Simulation summary

Mg2SSe (R-3m), -3% biaxial strain in the (0001) plane | PBEsol on HSE06 bands + SOC | direction-averaged μ_e at 300 K: 157.8 cm² V⁻¹ s⁻¹ | directionally averaged electron mobility in the plane of the applied strain at T = 300 K: 149.3 cm² V⁻¹ s⁻¹ | out-of-plane electron mobility at 300 K under in-plane strain: 174.7 cm² V⁻¹ s⁻¹ | direction-averaged hole drift mobility at 300 K: 46.80 cm² V⁻¹ s⁻¹ | average μ_h in the strain plane at 300 K: 66.91 cm² V⁻¹ s⁻¹ | out-of-plane hole mobility at 300 K (normal to the strain plane): 6.585 cm² V⁻¹ s⁻¹
AgInSnTe2Se2 (P1) | HSE06 | ρ_calc: 5.550 g/cm^3 | average nearest-neighbor distance: 2.647 angstrom | unit-cell parameter a: 6.120 angstrom | lattice parameter b: 6.189 angstrom | unit-cell parameter c: 7.254 angstrom | mean nearest-neighbour (NN) distance of tellurium for a coordination number of 3: 2.794 angstrom
tetragonal Ba2TaSnO6 (P4/mmm) | HSE06 | DOS within ~0.2 eV of E_F: 0.076 states/eV per atom
rutile MoO2 (P42/mnm) | r²SCAN | unit-cell parameter a: 4.635 angstrom | unit-cell parameter c: 3.188 angstrom | ρ_calc: 6.204 g/cm^3 | average nearest-neighbor distance: 1.998 angstrom | shortest bond length from O to its first coordination sphere: 1.998 angstrom | longest O bond length in the first coordination shell: 2.044 angstrom; vs experiment: a = 4.847, c = 2.814 Å (diffraction); MoO2 (monoclinic, P21/c): density 6.34 g/cm³